Compound  Symmetry  System  Functional  Result  lab value
ordered Sc₀.₅In₀.₅N  P4/nmm  +1.5% equibiaxial strain in (001), other strain components zero  TPSSh  theoretical Eg^dir 1.383 eV  -
1T-PtS₂  -  (10-10) in-plane biaxial strain of +1.5%  HISS  theoretical Eg^dir 2.110 eV  -
Ba2SrO3  Immm  -  DFT-PBEsol  theoretical Eg^dir 2.020 eV  -
GeO  I4/m  -  r2SCAN0  theoretical Eg^dir 3.439 eV  -
ordered Mg₀.₅Zn₀.₅O  P4/nmm  at a pressure of 4.5 GPa  revPBE0  theoretical Eg^dir 5.731 eV  Mg0.5Zn0.5O (alloy, P63mc): band gap 4.5 eV (film)
Cd6Zn2SSe7  P3m1  +4.5% biaxial strain in the (0001) plane, other dimensions held  HISS  theoretical Eg^dir 1.915 eV; energy difference ΔE with respect to the unstrained lattice 39.41 meV atom⁻¹; direction-averaged in-plane stress σip (positive for tension) 4.792 GPa  -
reidite (ZrSiO4)  I41/a  -  DFT (LDA)  theoretical Eg^dir 4.227 eV  -
SiO₂  P2₁/c  -  DFT-PBEsol  theoretical Eg^dir 5.561 eV  SiO2 (P42/mnm): optical gap 8.75 eV (single crystal, 290 K, optical absorption threshold)
AlLiS₂  P-3m1  -  hybrid DFT (HSE06)  theoretical Eg^dir 4.416 eV; directionally averaged hole effective mass (harmonic mean) 0.620 m0  -
ordered Mg₀.₇₅Zn₀.₂₅O  Cmmm  -  MS1  theoretical Eg^dir 3.848 eV  -
wurtzite ZnO  -  (11-20) in-plane biaxial strain of +0.8%  TASK  theoretical Eg^dir 2.004 eV  unstrained ZnO (P63mc): band gap 3.37 eV (300 K)
GaAl3BAs5  R3m  -  hybrid DFT (HSE06)  theoretical Eg^dir 0.967 eV  -